Simulation summary

Within SevenNet-l3i5 (machine-learned potential), a (001) slab of Ti₅C₄O (Immm) (15.2 Å slab) is found to have a surface energy of 3.16 J m-2.
Within PBEsol, rock-salt LaAs (Fm-3m) is found to have an average volume per atom of 28.5 A^3/atom. Experimentally, LaAs (Fm-3m) has a volume of 28.72 Å³/atom (diffraction).
A neutral strontium-site vacancy in Na₂SrSnI₆ (R3) (vs. pure elements, 40 atoms/cell) was studied in r2SCAN, where its formation energy E_f equals 6.51 eV.
Within PBEsol, Zr3VN4 (Pm-3m) (remark: not the ground state) is found to have an average volume per atom of 11.2 A^3/atom.
Within HISS+SOC, a (100) slab of Cs₂CuAuBr₆ (I4/mmm) (7.5 Å slab) is found to have a theoretical electronic band gap of 2.34 eV.
Pb₂CdSnTe₄ (P4mm) was studied in LDA, where its mean density of states in a window of roughly ±0.4 eV centred on EF equals 0.197 states/eV per atom.
A (001) slab of orthorhombic yttrium nickelate (10.3 Å slab) was studied in r2SCAN, where its nearest-neighbor distance averaged over all atoms equals 1.967 angstrom, its film thickness (nucleus to nucleus) equals 9.410 angstrom and its minimum interatomic distance equals 1.848 angstrom.
Ti₆Bi₂N (P3̄m1) was studied in PET-OMAD-S (machine-learned potential), where its bulk modulus K equals 111 GPa.
A tin atom occupying an antimony lattice site in Sr₃Pd₄Bi₂Sb₂ (P3̄m1) (16.7% Sn substitution) was studied in HISS, where its mean density of states in a window of roughly ±0.4 eV centred on EF equals 0.286 states/eV per atom.
Within v2-sregTM, Mg₃Au₂In (P4/mmm) is found to have a theoretical electronic band gap of 0.00 eV.
A (112̄0) slab of SrCa₂N₂ (P3̄m1) (5.9 Å slab) was studied in r2SCAN+rVV10, where its electron affinity χ equals 2.26 eV.
Within HSE06, a manganese atom occupying an iridium lattice site (4-fold site) in La₂Ir₃CuP₄ (C222) (sublattice concentration 1/9) (remark: doubtful: it includes the strain energy of another functional's geometry) is found to have a substitutional energy of -0.04 eV.
BaCd (Pmma) was studied in PBEsol, where its mean density of states in a window of roughly ±0.4 eV centred on EF equals 0.809 states/eV per atom, its G_Hill equals 13.48 GPa, its isotropic Young's modulus in the Voigt–Reuss–Hill (VRH) scheme equals 34.05 GPa, its polycrystalline Poisson's ratio ν (Hill average) equals 0.263, its longitudinal sound velocity vl (polycrystalline) equals 2.686 km/s and its polycrystalline shear wave velocity equals 1.523 km/s.
H substituting for O (site 1 of 3) in Ba3Ga3Si2NbO14 (P321) (2.38% H) was studied in HSE06 (remark: doubtful: a missing or small moment may come from starting with too little spin, or none), where its theoretical largest eigenvalue gap in the neighborhood of the Fermi level equals 5.117 eV and its theoretical HOMO-LUMO energy gap ΔEHL equals 0.000 eV.
Ag₄Cu (P4/nmm) was studied in HSE06 (remark: doubtful: it includes the strain energy of another functional's geometry), where its heat of formation equals 0.05 eV atom⁻¹.
Within r2SCAN, a selenium atom occupying a silver lattice site (5-fold site) in Ag₆SiSO₈ (I4₁/amd) (sublattice concentration 1/12) is found to have an a-axis lattice constant of 6.936 angstrom, a c-axis length of 18.18 angstrom, an average bond length at the dopant site (2 nearest neighbors) of 2.112 angstrom and a change in cell volume per atom of 0.756 %.